ordered TiSi0.5Ge0.5 (Pmmm); DFT-PBEsol (remark: without LO-TO splitting); highest optical phonon frequency at Γ: 368 cm-1
AgAu3 (Cmmm); r2SCAN+D3(BJ)-ATM+SOC; enthalpy of formation: -0.05 eV atom⁻¹
MnS6V2 (C2/m); rVV10; enthalpy of formation: -0.87 eV atom⁻¹
ScTe2Tl (R3m); BLYP (remark: without LO-TO splitting); highest optical phonon frequency at Γ: 207 cm-1
NiRuSc2 (P4/mmm); DFT-r2SCAN; mean atomic volume: 16.0 Å³ per atom
Cu3Au-type MgPt3; OFR2; enthalpy of formation: -0.59 eV atom⁻¹; vs experiment: formation enthalpy = -178 kJ/mol (powder, 298 K, solution calorimetry in tin)
Bi3La3LuSb3Y2 (Cm); DFT-HSE06; computed energy band gap: 0.00 eV
Cu2Nb2V (Fmmm); r2SCAN+SOC; density of electronic states g(E) within roughly 0.4 eV on either side of the Fermi level: 0.637 states/eV per atom